First-principles data

- CaAgTeF in P4/nmm, -0.5% uniaxial strain along [001]: r2SCAN meta-GGA mean electron mass 0.26 electron masses
- monoclinic Sr₃MoO₆ in #12: DFT-LDA energy of formation -3.18 eV per atom
- orthorhombic Mg₅Cd in #38: GGA-PBEsol (remark: doubtful) density of states within about 0.2 eV of the Fermi level 0.344 states/eV per atom
- MoSi4C5 in R3m: GFN1-xTB (tight binding) volume 11.8 Å³ per atom
- orthorhombic Au₂ZnSiSe₄ in #31, -2% uniaxial deformation along [001]: HSE06 hybrid DFT calculated smallest direct gap 1.844 eV
- tetragonal MgIn₂S₄ in #97, pressurized to 4 GPa: TM calculated smallest direct gap 0.889 eV
- LaCl3 in P63/mmc: HSE06 hybrid DFT volume 24.4 Å³ per atom
- monoclinic OsSe₄ in #12: HSE06 hybrid DFT calculated band gap 0.00 eV
- monoclinic Ru₃Cu₂Co₂ in #12: GGA-PBEsol volume 12.1 Å³ per atom
- In2P2SnO8 in P-3: HSEsol calculated smallest direct gap 3.798 eV
- tetragonal Rb₂TiBrCl₅ in #107: r2SCAN meta-GGA volume 28.6 Å³ per atom
- hexagonal GdZn₅ in #191: GGA-PBEsol density 8.132 g/cm³, mean distance to the nearest neighbour 2.644 Å, lattice constant a 5.248 Å, lattice constant c 4.146 Å, mean distance from the Gd site to its 18 nearest neighbours 3.239 Å [experiment: a = 5.383, c = 4.215 Å (diffraction)]
- tetragonal MnAu₉Pt₂ in #123: OFR2 (remark: doubtful: it includes the strain energy of another functional's geometry) energy of formation -0.01 eV per atom
- tetragonal AgFeRh₄Al₂ in #123: MACE-MPA-0 (machine-learned potential) bulk modulus 186 GPa
- tetragonal CaC₂ in #139, -1.2% (110) biaxial strain: PET-OMAD-S (machine-learned potential) volume 15.1 Å³ per atom [experiment: unstrained CaC2 (P-1): volume 16.32 Å³/atom (diffraction)]
- cubic VMnFeGa in #216, +3.6% uniaxial deformation along [111]: PBEsol+DMFT largest lasting moment of a d shell in the paramagnet 0.740 μB, largest instantaneous moment of a d shell 2.070 μB, mass enhancement of the quasiparticles 1.665
- BaAlAsPO8 in P3m1: r2SCAN+D4 density of states within about 0.4 eV of the Fermi level 0.528 states/eV per atom
- monoclinic Mg₂ZnAl in #11, P21/m ordering, 100% unlike pairs: MACE-MPA-0 (machine-learned potential) energy relative to the Amm2 order 1.056 meV/atom
- orthorhombic Mn₂Ni₅Si in #55: GGA-PBEsol energy of formation -0.26 eV per atom
- TiOCl in Pmmn, -2.25% uniaxial strain along [010]: r2SCAN+D3(BJ) longest distance from Ti to its first shell of neighbours 2.096 Å
- monoclinic In₂SnI₄ in #12: SG4 (remark: without LO-TO splitting) top optical phonon 116 cm⁻¹
- tetragonal HfNiSiAs in #129: r2SCAN meta-GGA volume 15.2 Å³ per atom
- trigonal SnPt₂S₄Se₂ in #156, -0.75% (0001) biaxial strain: HSE06+D3 lattice constant a 3.591 Å, lattice constant c 16.89 Å, density 7.000 g/cm³, mean distance to the nearest neighbour 2.460 Å, shortest distance from Sn to its first shell of neighbours 2.544 Å, longest distance from Sn to its first shell of neighbours 2.640 Å
- monoclinic ordered LaTa₀.₅Nb₀.₅O₄ in #5, +1.6% (100) biaxial strain: TASK (remark: doubtful) hole mass (harmonic mean over directions) 1.806 m_e